Calculated properties

| Crystal | Symmetry | Case | Method | Remark | Formation energy [eV/atom] | experimental value |
|---|---|---|---|---|---|---|
| wurtzite-stannite MgCu2SiS4 | - | - | PBEsol | - | -0.74 | - |
| SmRh2 | Fd-3m | - | BLYP | - | -0.75 | formation enthalpy -196.5 kJ/mol, or -0.6789 eV/atom (direct synthesis calorimetry at 1273 K) |
| alpha-BaZn2As2 | Pnma | - | HSE06 | - | -0.81 | - |
| normal spinel Al2MgO4 | - | - | revPBE | - | -2.79 | formation enthalpy -2300.3 kJ/mol (spinel, 298 K) |
| Er3Al5O12 | Ia-3d | - | r²SCAN0 | - | -3.69 | - |
| Ba4Ge3S9Cl2 | P63 | - | B3LYP | - | -1.58 | - |
| NbSbO4 | #33 | - | PBE | - | -2.11 | - |
| L21 InTiPd2 | - | - | revPBE+D3 | - | -0.59 | - |
| hexagonal TaSi2 | - | - | HSE06 | - | -0.54 | formation enthalpy -27.9 kcal/mol (298 K) |
| AuIn2 | Fm-3m | - | vdW-DF2 | - | -0.25 | formation enthalpy -18 kcal/mol (298.15 K) |
| AlSb | F-43m | - | SCAN | - | -0.21 | formation enthalpy -50.2 kJ/mol (cubic, 298 K) |
| Sn3Y5 | #193 | - | PBEsol | - | -0.82 | formation enthalpy -582.4 kJ/mol (calorimetry) |
| tetragonal Mo5Si3 | I4/mcm | - | revPBE | - | -0.39 | formation enthalpy -67 kcal/mol (T1 tetragonal) |
| MnP-type PtGe | #62 | - | optB86b-vdW | - | -0.46 | formation enthalpy -90.79 kJ/mol (direct synthesis calorimetry) |
| BiAgP2Se6 | #148 | - | vdW-DF2 | - | -0.15 | - |
| CrAs | Pnma | - | r²SCAN+D4 | - | -0.46 | - |
| Al4W | #8 | - | r²SCANh | - | -0.18 | - |
| orthorhombic FeGdO3 | - | - | HSEsol | - | -2.78 | formation enthalpy -1370 kJ/mol (compiled experimental thermochemistry) |
| GaY | #63 | - | HSEsol | - | -0.77 | formation enthalpy -140 kJ/mol (powder, high-temperature direct synthesis calorimetry) |
| IrSn2 | Fm-3m | - | PBE0 | - | -0.38 | - |
| ε-FeSi | #198 | - | r²SCAN0 | - | -0.01 | formation enthalpy -76.9 kJ/mol (298 K) |
| stibnite Sb2S3 | Pnma | - | PBE | - | -0.26 | formation enthalpy -36 kcal/mol (298 K) |
| USi3 | #221 | - | r2SCAN | - | -0.31 | formation enthalpy -128.9 kJ/mol (tellurium reaction calorimetry) |
| Gd2O3 | Ia-3 | - | HSE06+D3 | - | -3.64 | formation enthalpy -1819.6 kJ/mol (298.15 K) |
| Tl3TaS4 | I-43m | - | revPBE+D3 | D3 may have made this false | -0.68 | - |
| TiOBr | #59 | - | revTPSS | it relaxed far from the starting structure | -2.19 | - |
| wurtzite MgTe | P63mc | - | r²SCAN, corrected for spin-orbit coupling | - | -1.05 | formation enthalpy -209.3 kJ/mol (wurtzite, 298 K) |
| Pb2VO8Se2Cl | #4 | - | vdW-DF2 | - | -1.54 | - |
| Ba2BiInS5 | Cmc21 | - | B3LYP | - | -1.44 | - |
| pyrite-type RuS2 | #205 | at the r²SCAN equilibrium geometry | RPA | - | -0.66 | formation enthalpy -206 kJ/mol, or -0.7117 eV/atom (298 K) |
| Magnéli phase V5O9 | #2 | - | r²SCAN+D3 | - | -2.67 | formation enthalpy -3393 kJ/mol (powder, 298.15 K, combustion calorimetry) |
| InPS4 | #82 | - | HSE06+D3 | - | -0.47 | - |